GaAlS3 (gallium aluminum sulfide), neutral sulfur vacancy (next to 3 Al and 1 Ga) in a sheet, 20-atom host supercell; HSE06 hybrid DFT; calculated largest gap near E_F 3.009 eV; calculated HOMO-LUMO gap 3.009 eV
Zn2PN3 [Cmc21, no. 36], lead-for-zinc substitution, sublattice concentration 1/12; DD-r²SCANH+SOC; calculated largest gap near E_F 3.462 eV; calculated HOMO-LUMO gap 3.462 eV [observed: undoped Zn2PN3 (Cmc21): band gap 4.2 eV (powder, N K-edge X-ray emission and absorption spectroscopy)]
Sr3Sc4O9 (strontium scandium oxide) [R3, no. 146], lanthanum-for-scandium substitution (site 2 of 4), sublattice concentration 1/8; HSE06 hybrid DFT; calculated largest gap near E_F 4.998 eV; calculated HOMO-LUMO gap 4.998 eV
Cs7Fe4F15 [P21/c], Al substituting for Fe (site 1 of 2), 1 in 8; HSE06 hybrid DFT (remark: doubtful); calculated largest gap near E_F 1.949 eV
pyrite-type MgSe2 [Pa-3]; PBEsol+D3; calculated largest gap near E_F 1.618 eV; calculated HOMO-LUMO gap 1.618 eV
CaV2O6 [C2/m]; GW (G₀W₀@r²SCAN); calculated largest gap near E_F 5.224 eV; calculated HOMO-LUMO gap 5.224 eV
hafnium germanate [P21212, no. 18], neutral interstitial oxygen, 24-atom host supercell; M08-HX; calculated largest gap near E_F 8.702 eV; calculated HOMO-LUMO gap 8.702 eV
tetradymite-type Bi2Se2Te, silicon-for-tellurium substitution, sublattice concentration 1/7; vdW-DF3-opt1; calculated largest gap near E_F 0.665 eV; calculated HOMO-LUMO gap 0.000 eV [observed: undoped Bi2Se2Te (alloy, R-3m): band gap 0.25 eV (ARPES at 10-80 K)]
Al4CO4 [Cmc21], Nb substituting for Al (site 3 of 3), 12.5% Nb; DFT (PBEsol); calculated largest gap near E_F 2.045 eV; calculated HOMO-LUMO gap 0.270 eV
yttrium orthoscandate [Pnma, no. 62], iron-for-scandium substitution, doped with 25% iron; HSEsol; calculated largest gap near E_F 3.615 eV; calculated HOMO-LUMO gap 3.615 eV; total spin magnetic moment of the cell 5 μ_B; largest single-site spin moment (m_max) 4.145 μ_B [observed: YScO3 (phase not stated): band gap 5.8 eV (film, co-sputtered on Ge)]
H4CdCN2OCl2 [P-1], Se substituting for O, 1 in 4; PBEsol+D3(BJ); calculated largest gap near E_F 2.572 eV; calculated HOMO-LUMO gap 2.572 eV
CsCuS (cesium copper sulfide) [Cmcm, no. 63]; r²SCAN+D4; calculated largest gap near E_F 1.749 eV; calculated HOMO-LUMO gap 1.749 eV